Computed values

Q: What does HSE06 hybrid DFT give for YScAlInN4 (Pmm2)?
A: The computed band gap E_g is 2.37 eV.

Q: What does HSE06 hybrid DFT give for ordered Cd0.25Mg0.25Zn0.5Se (P-42m)?
A: The computed band gap E_g is 2.25 eV.

As measured, bulk LuNi2B2C (I4/mmm) has a band gap of 0 eV (a metal, no gap).
Task: estimate the r2SCAN meta-GGA result for the (100) face of lutetium nickel borocarbide (LuNi2B2C) (I4/mmm) (7.0 Å thick).
Answer: computed band gap E_g 0.00 eV

Q: What does AM05 give for the (010) surface of GaAl2As2P (Cm) (8.0 Å film)?
A: The computed band gap E_g is 1.17 eV.

Task: estimate the r2SCAN meta-GGA result for the (100) face of LiLaTiO4 (P4/nmm) (5.6 Å thick).
Answer: computed band gap E_g 2.27 eV

Task: estimate the HSE06 hybrid DFT result for half-Heusler ScAuSn.
Answer: computed band gap E_g 0.29 eV

Experimentally, bulk Zr0.5Ti0.5O2 (alloy, Pbcn) has a band gap of 3.65 eV (diffuse reflectance at room temperature).
Q: What does DFT-LDA give for the (001) face of ordered Zr0.5Ti0.5O2 (P2/c) (5.2 Å thick)?
A: The computed band gap E_g is 2.93 eV.

Q: What does PBE0@PBE give for a 2D sheet of AgSbBr4 (P2/m) (number of layers: 2)?
A: The computed band gap E_g is 3.39 eV.

Q: What does HSE06@PBE give for the (100) face of Ga2AlAsSb2 (Imm2) (4.3 Å thick)?
A: The computed band gap E_g is 1.37 eV.

Q: What does HSE06@PBE give for the (010) face of BaPCl (Cc) (4.7 Å thick)?
A: The computed band gap E_g is 2.03 eV.

Task: estimate the DFT (PBEsol) result for MnPtNi6 (P4/mmm).
Answer: computed band gap E_g 0.00 eV

In the lab, Mg0.5Zn0.5O (alloy) shows a band gap of 4.5 eV (film, metastable solid solution).
Q: What does DFT (PBE) give for the (11-20) face of ordered Mg0.5Zn0.5O (P3m1) (4.9 Å thick)?
A: The computed band gap E_g is 2.20 eV.

Task: estimate the mBJ result for ordered SnTe0.75S0.25 (Pm-3m).
Answer: computed band gap E_g 0.00 eV

Q: What does PBE0@PBE give for a 2D sheet of MgSn3O4 (I4mm) (number of layers: 2)?
A: The computed band gap E_g is 2.83 eV.

Q: What does HSE06 hybrid DFT give for ordered Ba0.5Sr0.5Hf0.5Ti0.5O3 (P4/nmm)?
A: The computed band gap E_g is 3.34 eV.

Q: What does HSE06 hybrid DFT give for a (110) slab of SnPtTe4 (≈11-Å-thick layer, film plane {100} in the underlying cubic frame, outermost Pt exchanged for Ti)?
A: The computed band gap E_g is 0.86 eV.

As measured, GaAs0.5P0.5 (alloy, F-43m) has a band gap of 2.05 eV.
Task: estimate the DFT (PBEsol) result for CuAu-ordered GaAs0.5P0.5.
Answer: computed band gap E_g 0.74 eV

Experiment gives Si0.5Ge0.5 (alloy, amorphous) an optical gap of 1.45 eV (film, hydrogenated a-Si,Ge:H, about 50 at.% Ge, glow discharge, Tauc plot).
Q: What does r2SCAN+rVV10 give for ordered Si0.5Ge0.5 (P-6m2)?
A: The computed band gap E_g is 0.52 eV.

In the lab, GaAs (F-43m) shows a band gap of 1.43 eV (zincblende).
Task: estimate the DFT (PBEsol) result for cubic gallium arsenide.
Answer: computed band gap E_g 0.46 eV

Q: What does DFT (PBE) give for the (11-20) face of Zr2PtNiSn2 (R3m) (6.7 Å thick)?
A: The computed band gap E_g is 0.00 eV.

Q: What does DFT (PBEsol) give for ordered Al0.2Ga0.8P0.8Sb0.2 (Cm)?
A: The computed band gap E_g is 0.59 eV.

Q: What does RPBE give for ordered Ge0.5Si0.5O2 (I4_1md)?
A: The computed band gap E_g is 2.13 eV.

As measured, ScN (Fm-3m) has a band gap of 0.9 eV.
Q: What does HSE06 hybrid DFT give for rock-salt scandium nitride?
A: The computed band gap E_g is 0.90 eV.

Task: estimate the PBEsol+D3(BJ) result for the (100) face of ordered Ga0.2Al0.8P (I-4) (17.4 Å thick).
Answer: computed band gap E_g 0.89 eV